Computed values

Be1 Ge1 N2 (No. 112) / DFT (r2SCAN) / average volume per atom 9.2 Å3/atom
NaErF4 (P3) / DFT (r2SCAN) / average volume per atom 11.6 Å3/atom
Cu2 Hg1 Mg1 Sn2 (No. 115) / DFT (r2SCAN) / average volume per atom 20.3 Å3/atom
NF3·HF (No. 8) / r2SCANh / average volume per atom 13.1 Å3/atom
hcp Al / DFT (r2SCAN) / average volume per atom 16.0 Å3/atom [lab value: Al (Fm-3m): volume = 16.60 Å³/atom (diffraction)]
Al1 Ir1 Si6 (No. 148) / DFT (r2SCAN) / average volume per atom 16.2 Å3/atom
Ag2 K2 Se4 Th1 (No. 12) / r2SCAN+rVV10 / average volume per atom 27.2 Å3/atom
Th4C3Sb (R-3m) / DFT (r2SCAN) / average volume per atom 22.2 Å3/atom
K2Rh2Zn4As5 (I4/mmm) / DFT (r2SCAN) / average volume per atom 21.5 Å3/atom
Cd2 O8 Te3 (No. 1) / DFT (r2SCAN) / average volume per atom 17.3 Å3/atom
Ca1 F1 La1 O4 (No. 63) / DFT (r2SCAN) / average volume per atom 13.3 Å3/atom
Li2 N7 Y6 (No. 148) / DFT (r2SCAN) / average volume per atom 13.7 Å3/atom